Computed values

## RaSrCaFeO6 in F-43m
DFT-r2SCAN results
volume: 13.8 Å³ per atom

## BaZrPI in R3m
DFT-r2SCAN results
volume: 29.5 Å³ per atom

## SrRu2Ga5 in Immm
DFT-HSE06 results
volume: 18.7 Å³ per atom

## IrCuO4 in I41md
DFT-HSE06 results
volume: 10.0 Å³ per atom

## bcc Ag, ε_[001] = +1.2%, uniaxial
MACE-MPA-0 (machine-learned potential) results
volume: 18.3 Å³ per atom
lab value: unstrained Ag (Fm-3m): volume = 17.05 Å³/atom (293 K, diffraction)

## BaPbNCl in Pmm2, at 3 GPa
DFT-PBEsol results
volume: 24.5 Å³ per atom

## Nb3MoC4 in I4/mmm
PET-MAD-S 1.6 (machine-learned potential) results
volume: 11.1 Å³ per atom

## CH5NO2 in Pc, at 4 GPa
r2SCAN+D4 results
volume: 7.2 Å³ per atom

## HgGaSbTe in R3m
DFT-HSE06 results
volume: 31.8 Å³ per atom

## Cl in C2/m
PET-MAD-S 1.6+D3(BJ) (machine-learned potential) results
volume: 27.7 Å³ per atom
lab value: Cl (Cmce): volume = 29.12 Å³/atom (160 K, diffraction)

## Zn2GaBiO6 in R3
WC results
volume: 11.1 Å³ per atom

## PtPd2In in P4/mmm
DFT (LDA) results
volume: 15.3 Å³ per atom

## Zn3Hg3S4Te2 in P3m1
MACE-MPA-0 (machine-learned potential) results
volume: 26.5 Å³ per atom

## NaNbWO6 in P-421m, under biaxial strain of -0.5% in the (001) plane
DFT-HSE06 results
volume: 12.4 Å³ per atom

## monoclinic Cu2SiS3 in Cc
DFT-PBEsol results
volume: 17.0 Å³ per atom

## Fe2Pt in P-3m1, at 10 GPa
DFT-r2SCAN results
volume: 12.8 Å³ per atom

## In2Al5GaTe4S4 in Cm, under biaxial strain of +2.4% in the (100) plane
r2SCAN+D3(BJ) results
volume: 27.8 Å³ per atom

## O1-NiO2 in P-3m1, -0.8% uniaxial strain along [1-100]
optB88-vdW results
remark: doubtful: it relaxed to a cell whose proportions differ from the given one's by over 8%
volume: 9.9 Å³ per atom

## MnGe4Te5 in I4
DFT-PBEsol results
remark: not the ground state
volume: 25.2 Å³ per atom

## Ni2PdSn2 in P3m1
PET-OMat-S (machine-learned potential) results
volume: 16.8 Å³ per atom

## NiRhPdGa in F-43m
DFT-PBEsol results
volume: 13.0 Å³ per atom

## Ni3In4Sn in P4mm
DFT-r2SCAN results
volume: 18.2 Å³ per atom

## Cs2BaIrO4 in I-4m2
DFT-r2SCAN results
remark: not the ground state
volume: 20.8 Å³ per atom

## InRhF6 in R-3
mBEEF results
volume: 13.5 Å³ per atom